Simulation summary

GGA-PBEsol gives RaSrCaFeS6 (F-43m) (ferromagnetic) a mean atomic volume of 22.7 A^3/atom. vdW-DF-cx gives Ti2Au2C (R-3m) a mean atomic volume of 14.5 A^3/atom. r²SCAN+rVV10 predicts that C8H6BrN3O2 (P-1) (+2.4% biaxial strain in the (001) plane) has a mean atomic volume of 10.8 A^3/atom. Experiment gives unstrained C8H6BrN3O2 (P-1) a volume of 11.27 Å³/atom (298 K, diffraction). GGA-PBEsol predicts that Sr3MoS6 (C2/m) has a mean atomic volume of 24.6 A^3/atom. GGA-PBEsol gives KBe2BO3H2 (R32) a mean atomic volume of 11.1 A^3/atom. r²SCAN predicts that UPdGe (P-62m) has a mean atomic volume of 20.1 A^3/atom. HSE06+D3 predicts that C2H6Zn (P21/c) (at 2 GPa) has a mean atomic volume of 8.5 A^3/atom. r²SCAN+D3(BJ) gives P (Pa-3) (at 6 GPa) a mean atomic volume of 13.4 A^3/atom. In experiments on P (Cmce) at ambient pressure, the volume is 19.03 Å³/atom (293 K, diffraction).